First-principles data

Zn6Se2Te3S [P1] | HSE06 (remark: doubtful: it includes the strain energy of another functional's geometry) | mixing energy relative to Zn3SeTe2 and Zn3SeS2 in the Cc structure 18.96 meV/atom
Sn2Au4Sr3Ba [C2] | rev-vdW-DF2 (remark: doubtful: it includes the strain energy of another functional's geometry) | enthalpy of formation -0.7 eV atom⁻¹
WBi6O12 [R-3] | r²SCAN (remark: doubtful: two programs disagree under PBEsol) | static k value 51
Pb6S2Te3Se [Amm2] | PBEsol | volume 30 Å3/atom
mercury gallium selenide [P-42m] | evGW0@r2SCAN | calculated lowest direct band-gap energy E_dir 1.750 eV [expt.: HgGa2Se4 (thiogallate, I-4): smallest direct gap 1.95 eV (300 K, optical)]
Sb4Se3 [R-3m] | MACE-MPA-0+D3(BJ) (machine-learned potential) | elastic stiffness c44 26.64 GPa | VRH Poisson's ratio 0.320
Nb2Si [P-62m] | r²SCAN | lattice parameter a 7.068 Å | cell parameter along the c axis 3.424 Å | crystal density 7.193 g cm⁻³ | mean NN distance 2.623 Å
Cu3PdHg2 [P-3m1] | HSE06 | volume 15 Å3/atom
Ta2Nb2CN3 [P3m1] | HSE06 (remark: doubtful: it includes the strain energy of another functional's geometry) | enthalpy of formation -0.9 eV atom⁻¹
MnCo3Ga4 [P4/mmm] | HSE06 | N(E) within ~0.2 eV of EF 0.295 states/eV per atom | spin polarisation of the electronic states near the Fermi level -27.47 % | maximum spin magnetic moment on a single atom 4.262 μ_B
Zr3Se2S [R32] | WC | highest zone-center phonon frequency of the computed cell 300.6 cm⁻¹ | mixing energy relative to ZrS and ZrSe in the P-6m2 structure 23.75 meV/atom
BiCsS2 [R-3m] | vdW-DF2 (remark: without LO-TO splitting) | top zone-centre optical mode 230 cm⁻¹
Li2HgGeTe4 [I-42m] | PBEsol | enthalpy of formation -0.4 eV atom⁻¹
delta-Ni3Nb, -0.8% biaxial strain in the (010) plane | r²SCAN | min. optical phonon freq. at Γ (imag. as negative) 146.6 cm⁻¹
SnIrTe [P21/c], -4.5% biaxial strain in the (001) plane | PET-OMat-S (machine-learned potential) | energy difference ΔE with respect to the unstrained lattice 72.75 meV/atom | average in-plane stress (tensile positive) -11.59 GPa
wurtzite InAs [P63mc], -1.5% biaxial strain in the (0001) plane | sX-LDA | calculated lowest direct band-gap energy E_dir 0.159 eV [expt.: InAs (wurtzite, P63mc): band gap 0.48 eV (nanostructure, 10 K, polarized photocurrent spectroscopy)]